First-principles data

- α-NbO(PO4): r2SCAN meta-GGA computed E_gap 3.82 eV
- monoclinic As1 Ge1 (space group C2/m): HSE06 hybrid DFT computed E_gap 1.26 eV; vs lab value: band gap = 0.8 eV (monoclinic layered, single crystal, 77 K, scanning tunnelling spectroscopy)